rev-vdW-DF2 run on tetragonal Ag2WTe4 (I-42m) finished: atomic volume = 31.8 Å^3/atom
WC run on hexagonal LaZnAl (P-6m2) finished: atomic volume = 23.0 Å^3/atom
PBEsol run on tetragonal W2SO5 (P4mm) (remark: doubtful: it relaxed to a cell whose proportions differ from the given one's by over 8%) finished: atomic volume = 17.8 Å^3/atom
BEEF-vdW run on rhombohedral Ni3InSn2 (R32) finished: atomic volume = 18.0 Å^3/atom
PBEsol run on Sc3S4 (I4/mmm), +1.6% biaxial strain in the (100) plane finished: atomic volume = 19.5 Å^3/atom
HSE06 run on monoclinic magnesium niobate (C2/m) (remark: doubtful: the cells may differ in a second way, such as a distortion that only some of them made, so their differences needn't come from the stated change) finished: atomic volume = 12.4 Å^3/atom [observed: MgNb2O6 (Pbcn): volume 11.31 Å³/atom (diffraction)]
r2SCAN+rVV10 run on cubic PbWO3 (Pm-3m) finished: atomic volume = 12.7 Å^3/atom
PET-OMat-S (machine-learned potential) run on rhombohedral Cd7S4Se3 (R3m) finished: atomic volume = 27.7 Å^3/atom
MACE-MPA-0 (machine-learned potential) run on tetragonal Cu8PdPt (P4/m) finished: atomic volume = 12.8 Å^3/atom
r2SCAN run on InGaAlBSb4 (I-4) finished: atomic volume = 27.3 Å^3/atom
PBEsol run on monoclinic KSbS2 (C2/c), uniaxial [010] strain of -0.75% finished: atomic volume = 28.5 Å^3/atom
HSE06+D3(BJ) run on trigonal AlGa3Se4F4 (P3m1) finished: atomic volume = 21.1 Å^3/atom